{"formula": "Cu8SiGe", "sg": "P4/m, #83", "xc": "r²SCAN+SOC", "V/N [Å³/atom]": 11.9}
{"formula": "Ru2RhCo2Al5", "sg": "Pm, #6", "xc": "PET-OMat-S (machine-learned potential)", "V/N [Å³/atom]": 12.8}
{"formula": "Fe4Si3Ge5", "sg": "C2, #5", "xc": "optPBE-vdW", "V/N [Å³/atom]": 16.4}
{"formula": "SrAg4Zn", "sg": "P-6m2, #187", "xc": "HSE06", "V/N [Å³/atom]": 21.8}
{"formula": "RuOsTe2Se2", "sg": "C2, #5", "xc": "PET-MAD-S 1.6 (machine-learned potential)", "V/N [Å³/atom]": 21.1}
{"formula": "V12Al3Sn", "sg": "Fm-3", "xc": "SevenNet-l3i5 (machine-learned potential)", "V/N [Å³/atom]": 14.4}
{"formula": "FeCo3Ni2", "sg": "P3m1", "xc": "r2SCAN", "V/N [Å³/atom]": 10.9}
{"formula": "iron monoaluminide", "sg": "Imma, #74", "xc": "r²SCAN+rVV10", "V/N [Å³/atom]": 12.6, "experiment": "FeAl (Pm-3m): volume = 12.32 Å³/atom (diffraction)"}